First-principles data

crystal	space group	system	experiment	method	remark	result
α-strontium orthophosphate	-	-	formation enthalpy -980 kcal/mol (298 K)	BLYP	-	formation energy -2.9 eV per atom
alpha-germanium monoselenide	Pnma	-	volume 22.91 Å³/atom (diffraction)	HSE06+D3	D3 may have made this false	atomic volume 23 Å³ per atom
Ag7PbP3S12	P21/c	-	-	r2SCAN-L	-	calculated smallest direct band-gap energy Eg,dir 1.88 eV
Pb₂V₂O₅(SeO₃)₂	P-1	-	-	DFT-PBEsol	-	calculated smallest direct band-gap energy Eg,dir 2.45 eV
holmium orthoferrite perovskite	-	-	a = 5.591, b = 7.602, c = 5.278 Å (orthorhombic perovskite, 300 K, Pnma setting, powder X-ray diffraction, on the paper's own axes)	DFT-PBE	-	unit-cell parameter a 5.644 Å; b lattice parameter 7.623 Å; length of lattice vector c 5.260 Å
haydeeite (Cu₃Mg(OH)₆Cl₂)	-	-	-	LAK	-	magnetic moment 0.2 μB per atom
AgBiP2S6	P-1	-	band gap 1.7 eV (powder, 295 K, diffuse reflectance)	HSE06+D3	-	calculated band gap 2.0 eV
A15 V3Ge	Pm-3n	-	bulk modulus 169.2 GPa (298 K, adiabatic)	rev-vdW-DF2	-	K0 192 GPa
alpha-magnesium bismuthide	-	-	shear modulus 13.4 GPa (resonant ultrasound spectroscopy), Young's modulus 36 GPa (by resonant ultrasound spectroscopy)	BEEF-vdW	-	rigidity modulus μ of the isotropic aggregate 14.7 GPa; E (polycrystalline average) 38.6 GPa; isotropic Poisson's ratio 0.310; C11 58.9 GPa; C12 27.3 GPa; C13 17.3 GPa
Tl2BiP2S7	C2/c	-	-	DFT-HSE06	-	unit-cell parameter a 23.487 Å; b lattice parameter 6.800 Å; length of lattice vector c 19.248 Å; ∠(a, c) 119.80 °
YNi₂B₂C (yttrium nickel borocarbide)	I4/mmm	-	C11 284 GPa (300 K, time of flight), C12 157 GPa (single crystal, 300 K, resonant ultrasound spectroscopy), C13 125 GPa (single crystal, 300 K, resonant ultrasound spectroscopy)	DFT-HSE06	-	rigidity modulus μ of the isotropic aggregate 75.6 GPa; E (polycrystalline average) 201 GPa; isotropic Poisson's ratio 0.327; C11 297 GPa; C12 135 GPa; C13 156 GPa
franklinite (ZFO)	-	using the r2SCAN+U-optimized structure	smallest direct gap 2.3 eV (spinel, optical)	DFT-HSE06	-	calculated smallest direct band-gap energy Eg,dir 2.86 eV